Calculated properties

Experiment gives YOs2 (P63/mmc) a formation enthalpy of -74.4 kJ/mol (powder, direct synthesis calorimetry at 1473 K).
Q: What does vdW-DF-cx give for C14 YOs2?
A: The heat of formation is -0.30 eV atom⁻¹.

Measurements on ZrPd (Cm) find a formation enthalpy of -122.6 kJ/mol (high-temperature mixing calorimetry at 1400 K).
Task: estimate the revPBE+D3 result for orthorhombic ZrPd (Cmcm, No. 63).
Answer: heat of formation -0.63 eV atom⁻¹

Task: estimate the vdW-DF3-opt2 result for BiCdO2Cl (P21/m).
Answer: heat of formation -1.35 eV atom⁻¹

In the lab, Mg3Al2Si3O12 (Ia-3d) shows a formation enthalpy of -6286.5 kJ/mol (pyrope, 298 K).
Task: estimate the RPBE result for cubic Mg3Al2Si3O12 (Ia-3d, No. 230).
Answer: heat of formation -2.63 eV atom⁻¹

Measurements on CuGaSe2 (I-42d) find a formation enthalpy of -316.6 kJ/mol.
Task: estimate the B3LYP result for chalcopyrite CuGaSe2 (I-42d).
Answer: heat of formation -0.65 eV atom⁻¹

Measurements on Fe2O3 (R-3c) find a formation enthalpy of -824.2 kJ/mol, or -1.708 eV/atom (α, 298 K).
Q: What does MS2 give for alpha-Fe2O3?
A: The heat of formation is -1.62 eV atom⁻¹.

In experiments on HgCl (I4/mmm), the formation enthalpy is -264.9 kJ/mol for Hg2Cl2 (calomel, 298.15 K).
Q: What does vdW-DF2 give for HgCl (I4/mmm)?
A: The heat of formation is -0.59 eV atom⁻¹.

Measurements on Ca2Fe2O5 (Pnma) find a formation enthalpy of -511.3 kcal/mol (298 K).
Q: What does PET-OMATPES (a learned potential that was trained on r²SCAN), at its own relaxed structure and not DFT's give for Ca2Fe2O5 (Pnma)?
A: The heat of formation is -2.35 eV atom⁻¹.

Task: estimate the DFT (PBEsol) result for chalcopyrite AgAlTe2.
Answer: heat of formation -0.29 eV atom⁻¹

Task: estimate the RPBE result for hexagonal Nd3Ga3Ge2O10S3 (P-62c, No. 190).
Answer: heat of formation -1.97 eV atom⁻¹

Task: estimate the vdW-DF3-opt2 result for tetragonal MnGeP2 (I-42d, No. 122).
Answer: heat of formation -0.06 eV atom⁻¹

Q: What does DFT (r2SCAN) give for chalcopyrite AgAlSe2 (I-42d, No. 122)?
A: The heat of formation is -0.74 eV atom⁻¹.